Calculated properties

With HSE06, we obtain for MgCdTe2 (space group R3m) (+1.5% biaxial strain in the (0001) plane, other dimensions held) a calculated band gap of 2.06 eV.
With PW91, we obtain for CuAu-type LiBi a bulk modulus of 35 GPa.
With PBEsol, we obtain for Ba2SrTi3O9 (space group Amm2) an energy of formation of -3.24 eV per atom.
With PBE, we obtain for ZrSn3S8 (space group R-3m) (-0.75% biaxial strain in the (0001) plane) a calculated smallest direct gap of 0.692 eV.
With r²SCAN, we obtain for BaBeS4 (space group P21/c) a calculated band gap of 1.10 eV.
With PBEsol, we obtain for Sc4O4TeSe (space group Cmmm) a calculated smallest direct gap of 1.020 eV.
Calculations on Rb5CuSe3 (space group P-62m) (+3% biaxial strain in the (11-20) plane) with PBE yield a strain normal to the (11-20) plane of -2.515 %.
Calculations on Sr2NbSnO6 (space group P4/mmm) with CHGNet 0.3.0 (machine-learned potential) (remark: without LO-TO splitting) yield a top optical phonon of 672 cm⁻¹.
Calculations on Zr2I3Br3 (space group Pm) with r²SCAN (remark: doubtful: it includes the strain energy of another functional's geometry) yield an energy of formation of -1.51 eV per atom.
With BLYP, we obtain for a sheet of Au2SO4 an electron affinity of 4.17 eV.
With PBEsol, we obtain for Lu2CoIn3 (space group P6_3/mmc) (-1.2% uniaxial strain along [0001]) a lattice constant a of 5.765 Å, a lattice constant c of 8.544 Å, a density of 10.18 g/cm³, a mean distance to the nearest neighbour of 2.832 Å, a shortest distance from In to its first shell of neighbours of 2.696 Å and a longest distance from In to its first shell of neighbours of 3.327 Å.
With PBE+D3(BJ), we obtain for Cd3S2Se (space group P3m1) (remark: doubtful: it includes the strain energy of another functional's geometry) an energy of formation of -0.66 eV per atom.
With PBEsol, we obtain for TiTaO4 (space group Pmn2_1) (+2% biaxial strain in the (100) plane) a density of states within about 0.4 eV of the Fermi level of 0.504 states/eV per atom and a largest spin moment on one atom of 0.001 μB.
Calculations on MgCd2ZnS4 (space group P3m1) (-2.4% uniaxial strain along [11-20]) with HSE06@PBE yield a calculated smallest direct gap of 2.558 eV.
Calculations on Pd2Ni2SiGe3 (space group Pm) (-3% biaxial strain in the (001) plane) with PBEsol yield a longest distance from Ge to its first shell of neighbours of 2.766 Å and a strain normal to the (001) plane of 3.851 %.
Experimentally, GeO2 (P3221) has a highest zone-centre phonon of 960 cm⁻¹ (Raman). Calculations on α-quartz GeO2 (space group P3_221) with PBEsol (remark: without LO-TO splitting) yield a top optical phonon of 903 cm⁻¹.